Computed values

Crystal & Symmetry & Case & observed & Theory & Remark & Result \\
\hline
HfO2: polar orthorhombic HfO2 with 1 H added, in charge state +1, structure 88b0ec & - & - & - & our DFT code (PBEsol) & - & energy from the start -0.67 eV \\
AsLiO8Sb2 & Cmmm & - & - & r2SCAN+rVV10 & - & volume 10.4 Å³/atom \\
Cs2F4Zn & I4/mmm & - & - & r2SCAN & - & density 5.12 g/cm³; energy above competing phases -1 meV/atom; cohesive energy 3.75 eV/atom \\
BKN2Na2 & I4/mmm & - & - & the study of doping limits (r2SCAN, against HSE06's band edges) & - & p-type doping limit above the valence-band top 0.40 eV \\
B19 AuCd(100) surface & - & - & - & PBE & - & work function 4.54 eV \\
CsLiMoO4 & F-43m & - & - & r2SCAN & - & energy of formation -2.25 eV/atom \\
NbIO6 & P-421m & - & - & r2SCAN+rVV10 & - & net moment 0.00 μB/atom \\
silver sulfide & Cmcm & - & Ag2S (P21/c): band gap 1.1 eV & HSE06 & - & theoretical band gap 1.68 eV \\
F2S2Zn3 & I-4m2 & substitutional Li on the Zn site & - & r2SCAN, against HSE06's band edges & - & defect's donor level, below the conduction-band bottom 3.80 eV; dopant's acceptor level above the valence-band top 1.04 eV; defect's deepest level, from the nearer band edge 1.04 eV \\
Ge4O14Pb3SnZn & C2 & - & - & r2SCAN & - & density 6.72 g/cm³; energy above competing phases 12 meV/atom; cohesive energy 4.67 eV/atom \\
BiCl2I & C2/m & - & - & vdW-DF3-opt2 & - & net moment 0.00 μB/atom \\
BaCu2O2 & I4_1/amd & - & - & r2SCAN & - & density 5.98 g/cm³; energy above competing phases -4 meV/atom; cohesive energy 4.60 eV/atom \\
guanajuatite (bismuth selenide) & - & - & Bi2Se3 (R-3m): formation enthalpy -139.6 kJ/mol (powder, 298 K, EMF of concentration cells) & r2SCAN+rVV10 & - & energy of formation -0.43 eV/atom \\
O6ScY3 & R-3 & - & - & r2SCAN (on a learned potential's structures, which DFT didn't relax again where its forces were small, with any size correction from that potential's own relaxations) & - & migration barrier for O by vacancies 0.89 eV \\
H6LiMg2Mn & R-3 & spin-paired calculation & - & r2SCAN & - & volume 7.4 Å³/atom \\
Nb-doped MoS2 (10^17 cm⁻³) grown at 700 °C with an anion share of 0.6 & - & - & - & VASP (PBEsol) & an upper limit & log10 of the compensating charge per cm³ 12 \\
rhodium monoboride(10-11) surface & P6_3/mmc & - & - & r2SCAN & - & surface energy 2.03 J/m2 \\
AlF2H & P1 & - & - & HSE06 & - & theoretical least direct gap 6.63 eV \\
AlPPt5(001) surface & P4/mmm & - & - & r2SCAN & - & surface energy 1.39 J/m2 \\
NdSeTe2 & Cmcm & - & - & rev-vdW-DF2 & 4f moments left out & net moment 0.00 μB/atom \\
Sc2Ni3 & Immm & interstitial H & - & r2SCAN & - & binding energy of one added H atom 0.36 eV; volume that one added H atom takes up 1.7 Å³; change of the cell's net moment with one H atom added 0.00 μB \\
LaPd2B2C & I4/mmm & - & - & r2SCAN & - & energy of formation -0.58 eV/atom \\
GaSb doped to 10^19.51 cm⁻³ with zinc, grown at 400 °C in 10^−1 bar of hydrogen with the anion chemical potential a fraction 0.65 of the way from the anion-poor to the anion-rich limit, and subsequently annealed at 400 °C & - & - & - & our DFT code (r2SCAN) & an upper limit & log10 of the compensating charge per cm³ 12 \\
YAgSi & Pnma & (210) surface & - & RPBE & - & barrier to splitting gaseous NH3 in RPBE 0.13 eV; barrier to splitting adsorbed NH3 in RPBE 0.98 eV; transition-state energy for splitting NH3 in RPBE 0.13 eV; adsorption energy of whole NH3 in RPBE -0.86 eV; energy of NH3's fragments side by side in RPBE -0.30 eV \\